c-BP, uniaxial [111] strain of +3%; PBE (remark: without LO-TO splitting); ω<sub>max</sub>(Γ): 792 cm-1; vs expt.: unstrained BP (zinc blende, F-43m): highest zone-centre phonon = 794 cm⁻¹ (300 K, Raman scattering)
vacancy-ordered double perovskite Cl<sub>6</sub>Cs<sub>2</sub>Pt, +0.75% biaxial strain parallel to (001); PBEsol (remark: without LO-TO splitting); ω<sub>max</sub>(Γ): 334 cm-1; vs expt.: unstrained Cl6Cs2Pt (Fm-3m): highest zone-centre phonon = 335 cm⁻¹ (powder, Raman)
rhombohedral GeTe, -1.6% biaxial strain parallel to (0001); PBEsol (remark: without LO-TO splitting); ω<sub>max</sub>(Γ): 129 cm-1; vs expt.: unstrained GeTe (rhombohedral, R3m): highest zone-centre phonon = 123 cm⁻¹ (A1 mode, Raman)
trigonal O<sub>2</sub>Ti [P3<sub>2</sub>21]; Buckingham (force field) (remark: without LO-TO splitting); ω<sub>max</sub>(Γ): 922 cm-1; vs expt.: O2Ti (P42/mnm): highest zone-centre phonon = 828 cm⁻¹ (300 K, polarised Raman)
rhombohedral AlN<sub>4</sub>Sc<sub>2</sub>Y [R3m]; PBE (remark: without LO-TO splitting); ω<sub>max</sub>(Γ): 652 cm-1
tetragonal Al<sub>2</sub>Ba<sub>3</sub>Hf<sub>3</sub>P<sub>2</sub> [P-4m2]; SevenNet-l3i5 (machine-learned potential) (remark: doubtful: it relaxed to a cell whose proportions differ from the given one's by over 8%; without LO-TO splitting); ω<sub>max</sub>(Γ): 308 cm-1
hexagonal O<sub>2</sub>W [P6<sub>3</sub>/mmc]; rev-vdW-DF2 (remark: without LO-TO splitting); ω<sub>max</sub>(Γ): 709 cm-1
orthorhombic Al<sub>4</sub>As<sub>3</sub>P [Pmm2]; GFN1-xTB (tight binding) (remark: without LO-TO splitting); ω<sub>max</sub>(Γ): 404 cm-1
hexagonal KPZn [P6<sub>3</sub>/mmc], +2% equibiaxial strain in (0001), other strain components zero; PBE (remark: without LO-TO splitting); ω<sub>max</sub>(Γ): 278 cm-1
MgZnO2 [R-3m]; r2SCAN (remark: without LO-TO splitting); ω<sub>max</sub>(Γ): 635 cm-1
cubic LaPd<sub>3</sub>Se<sub>4</sub> [Pm-3n]; PBE (remark: without LO-TO splitting); ω<sub>max</sub>(Γ): 224 cm-1
cubic AlO<sub>6</sub>Pb<sub>2</sub>Ta [Fm-3m], in the unit cell of Ba<sub>2</sub>AlTaO<sub>6</sub>; PBEsol (remark: without LO-TO splitting); ω<sub>max</sub>(Γ): 769 cm-1
rhombohedral LuO<sub>6</sub>Y<sub>3</sub> [R3]; MACE-MPA-0 (machine-learned potential) (remark: without LO-TO splitting); ω<sub>max</sub>(Γ): 572 cm-1
cubic HgSe<sub>2</sub> [Pa-3], in the unit cell of HgS<sub>2</sub>; MACE-MPA-0 (machine-learned potential) (remark: without LO-TO splitting); ω<sub>max</sub>(Γ): 258 cm-1
orthorhombic Os<sub>4</sub>PdRu [Cmme]; MACE-MPA-0 (machine-learned potential) (remark: without LO-TO splitting); ω<sub>max</sub>(Γ): 185 cm-1
tetragonal AgAl<sub>2</sub>Ti [P4/mmm]; PBE (remark: without LO-TO splitting); ω<sub>max</sub>(Γ): 322 cm-1
GaScO3 [R3m]; RPBE (remark: without LO-TO splitting); ω<sub>max</sub>(Γ): 658 cm-1
trigonal Al<sub>2</sub>GaSb<sub>3</sub> [P3m1], +2.4% biaxial strain parallel to (10-10); PBE (remark: without LO-TO splitting); ω<sub>max</sub>(Γ): 301 cm-1
MgSiO3 [C2/m], +2.25% uniaxial strain along [010], other dimensions held; rigid-ion Morse (force field) (remark: without LO-TO splitting); ω<sub>max</sub>(Γ): 910 cm-1; vs expt.: unstrained MgSiO3 (R-3): highest zone-centre phonon = 802 cm⁻¹ (powder, 293 K, Raman spectroscopy)
tetragonal GeSi<sub>3</sub> [P-4m2]; PBEsol (remark: without LO-TO splitting); ω<sub>max</sub>(Γ): 486 cm-1; vs expt.: Si0.75Ge0.25 (diamond-type random alloy, Fd-3m): highest zone-centre phonon = 502 cm⁻¹ (film, 300 K, Raman scattering)
tetragonal KLaO<sub>6</sub>Sn<sub>2</sub> [P4/mmm]; MACE-MPA-0+D3(BJ) (machine-learned potential) (remark: without LO-TO splitting); ω<sub>max</sub>(Γ): 737 cm-1
AgAl2Au [Cmmm]; PET-OMat-S (machine-learned potential) (remark: without LO-TO splitting); ω<sub>max</sub>(Γ): 280 cm-1
tetragonal HLiO [P4/nmm]; PBE+D3(BJ) (remark: without LO-TO splitting); ω<sub>max</sub>(Γ): 3781 cm-1; vs expt.: highest zone-centre phonon = 3678 cm⁻¹ (powder, infrared absorption)
wurtzite ZnO [P63mc]; LDA (remark: without LO-TO splitting); ω<sub>max</sub>(Γ): 550 cm-1; vs expt.: highest zone-centre phonon = 552 cm⁻¹ (the silent B1 mode, at 10 K, by inelastic neutron scattering, on a single crystal)
GeSe, 2D sheet, in-plane strain: +1.5%, biaxial; RPBE (remark: doubtful: it relaxed to a cell whose proportions differ from the given one's by over 8%; without LO-TO splitting); ω<sub>max</sub>(Γ): 236 cm-1
hexagonal Si<sub>2</sub>Sr [P6/mmm]; PBEsol (remark: without LO-TO splitting); ω<sub>max</sub>(Γ): 417 cm-1
tetragonal Ba<sub>3</sub>O<sub>7</sub>Ru<sub>2</sub> [I4/mmm]; MACE-MPA-0 (machine-learned potential) (remark: without LO-TO splitting); ω<sub>max</sub>(Γ): 508 cm-1
tetragonal Pb<sub>3</sub>S<sub>2</sub>Se [I4/mmm], +1% equibiaxial strain in (001), other strain components zero; PBEsol (remark: without LO-TO splitting); ω<sub>max</sub>(Γ): 188 cm-1
2H-CSi [P6<sub>3</sub>mc], uniaxial [11-20] strain of -0.75%; PBEsol (remark: without LO-TO splitting); ω<sub>max</sub>(Γ): 828 cm-1; vs expt.: unstrained CSi (3C (zinc blende), F-43m): highest zone-centre phonon = 797.5 cm⁻¹ (292 K, FTIR reflectance)
orthorhombic Si<sub>3</sub>Sn [Fmm2]; PBE (remark: without LO-TO splitting); ω<sub>max</sub>(Γ): 466 cm-1
trigonal C<sub>4</sub>MoSi<sub>3</sub> [P3m1]; PET-MAD-S 1.6 (machine-learned potential) (remark: without LO-TO splitting); ω<sub>max</sub>(Γ): 838 cm-1
CaMg2Bi2 [P-3m1], +3% uniaxial strain along [0001], other dimensions held; LDA (remark: without LO-TO splitting); ω<sub>max</sub>(Γ): 233 cm-1